crystal; symmetry; experiment; theory; enthalpy of formation [eV per atom]
C5H7Cl4N2Sb; #14; -; r2SCAN+rVV10; -0.4
Na4Sn3F10; #15; -; DFT-r2SCAN; -2.7
ordered VI0.5Cl2.5; #1; -; r2SCAN+U+rVV10; -1.3
KNa2BiCl6; #146; -; r2SCAN+rVV10; -1.8
Am2PN4; Pnma; -; DFT-r2SCAN; -1.1
RbK2AgO2; #58; -; DFT-r2SCAN; -1.1
Cs2RbOF; #63; -; r2SCAN+rVV10; -1.8
Sc2GaS4; #227; -; DFT-r2SCAN; -1.7
4H-BaMnO2; -; -; r2SCAN+U; -2.5
MnCuZn2; #123; -; DFT-r2SCAN; -0.1
CaCu5-type YNi5; -; formation enthalpy -204.6 kJ/mol (298 K, experimental value quoted from Pasturel et al.); DFT-r2SCAN; -0.3
TiCo6As4; P-6m2; -; DFT-r2SCAN; -0.2